Calculated properties

DFT (PBEsol) run on Zr4IrRh3As4 [P-43m, No. 215] finished: formation enthalpy = -1.01 eV atom⁻¹
r2SCAN meta-GGA run on Ba4W2SO7 [C2/m, No. 12] finished: mean atomic volume = 16.8 Å3/atom
PET-OMAD-S (machine-learned potential) run on ordered Si0.5Sn0.5 [P63mc, No. 186], (0001) biaxial strain, ε = +3% (remark: without LO-TO splitting) finished: highest phonon wavenumber at q = 0 (without LO–TO splitting) = 324 cm⁻¹
r²SCAN+D4 run on hexalithium uranate (Li6UO6) [R-3m, No. 166], (0001) biaxial strain, ε = +2% finished: theoretical lowest direct band-gap energy E_dir = 2.373 eV
RPA@PBEsol run on VFe3 [I4/mmm, No. 139] (remark: doubtful: it includes the strain energy of another functional's geometry) finished: formation enthalpy = -0.05 eV atom⁻¹
AM05 run on galena (lead sulfide) [Fm-3m, No. 225], +1% biaxial strain in (110), no Poisson relaxation finished: lowest ω_opt(Γ) (< 0 if imaginary) = 53.14 cm⁻¹
PBEsol+DMFT run on BaNi3Si [P4/nmm], on the lattice of BaAu3Si finished: largest persistent d-electron local moment in the paramagnet = 0.597 Bohr magnetons, largest equal-time local magnetic moment of any d shell = 1.011 Bohr magnetons, quasi-particle mass in units of the bare band mass = 3.504
r2SCAN meta-GGA run on SrInAlS4 [P4/nbm, No. 125] finished: electron effective mass = 0.35 m₀
r2SCAN meta-GGA run on Ti2Cd [P63/mmc, No. 194] finished: bulk modulus B = 104 GPa
AM05 run on TaPt2 [Immm] finished: DOS near EF (about ±0.2 eV) = 0.527 states/eV per atom, average electron speed at the Fermi level = 6.004 10⁵ m/s
DFT-LDA run on ordered SnS1.5Se0.5 [C2/m, No. 12] finished: mean atomic volume = 22.3 Å3/atom
HSE06+D3 run on HgGaCl4 [P-1, No. 2], at a pressure of 4 GPa finished: theoretical lowest direct band-gap energy E_dir = 3.897 eV
r2SCAN meta-GGA run on FePt6Ni [P4/mmm, No. 123], (001) biaxial strain, ε = +3% finished: DOS near EF (about ±0.4 eV) = 1.004 states/eV per atom, spin polarization around the Fermi energy = -22.61 %, maximum atom-resolved spin moment = 3.512 Bohr magnetons
HSE06+D3 run on monoclinic benzene (C6H6) finished: mean atomic volume = 9.5 Å3/atom [experiment: volume 9.30 Å³/atom (298 K, diffraction)]
r²SCAN+D3(BJ) run on carbon diselenide (CSe2) [P42/mnm, No. 136], at 0.5 GPa, starting from the P42/mnm structure finished: enthalpy difference with respect to the Cmce structure = 25.06 meV/atom
MACE-MPA-0 (machine-learned potential) run on Ba2La2O5 [P4/mmm] finished: formation enthalpy = -3.00 eV atom⁻¹
HSE06 hybrid DFT run on In3Al3P2As4 [P3m1, No. 156], (0001) biaxial strain, ε = -0.75% finished: electron effective mass = 0.10 m₀
AM05 run on AuSbO2 [R-3m] finished: elastic stiffness constant C44 = 7.29 GPa, ν_VRH = 0.425, longitudinal sound velocity vl (polycrystalline) = 3.867 km/s, speed of sound (shear waves, polycrystal) = 1.394 km/s, θD from the mean sound velocity = 181.6 K
DFT (PBEsol) run on Co2Cu2NiAg [Amm2, No. 38] finished: a-axis lattice constant = 3.800 Å, cell length b = 3.532 Å, lattice parameter c = 10.59 Å, ρ_calc = 9.618 g/cc, average distance from each atom to its closest neighbor = 2.436 Å
DD-PBE0 run on Mg2ScSbO6 [R3] finished: theoretical electronic band gap = 6.41 eV
r2SCAN meta-GGA run on HfTa2CrC4 [C2/m, No. 12] finished: mean atomic volume = 11.1 Å3/atom
DFT (PBEsol) run on Y4Co2Sn5 [C2/m], +1% biaxial strain in the (010) plane finished: DOS near EF (about ±0.4 eV) = 0.678 states/eV per atom, strain-induced change in total energy = 2.104 meV/atom, average in-plane normal stress (+ tensile, − compressive) = 1.411 GPa
DFT (PBEsol) run on Hf3Zr2WN6 [P3m1, No. 156] finished: lowest ω_opt(Γ) (< 0 if imaginary) = 34.33 cm⁻¹
r2SCAN meta-GGA run on AgSi2Bi2As [Cc, No. 9] finished: DOS near EF (about ±0.4 eV) = 0.219 states/eV per atom